Simulation summary

With DFT (r2SCAN), we obtain for L12 Fe3Pt [Pm-3m] a volume of 13.2 Å³ per atom. In the lab, Fe3Pt (Pm-3m) shows a volume of 14.49 Å³/atom (diffraction). With DFT (PBEsol), we obtain for NiSiO3 (nickel metasilicate) [C2/c] a volume of 10.6 Å³ per atom. Calculations on MnAu2Ag6 [P-1] with DFT (PBEsol) yield a volume of 16.5 Å³ per atom. With DFT (r2SCAN), we obtain for LaZrNi2Ge2 [P-3m1] a volume of 18.4 Å³ per atom. Calculations on KNOF2 [Pnma] with SevenNet-0 (machine-learned potential) (remark: doubtful: it relaxed to a cell whose proportions differ from the given one's by over 8%) yield a volume of 17.6 Å³ per atom. With PET-MAD-S 1.6 (machine-learned potential), we obtain for GaB2P2Sb [P3m1] a volume of 16.5 Å³ per atom. With DFT (PBEsol), we obtain for Ta6Fe7 μ phase a volume of 13.5 Å³ per atom. With MACE-MPA-0 (machine-learned potential), we obtain for YCuSTe [P21/c] a volume of 21.8 Å³ per atom.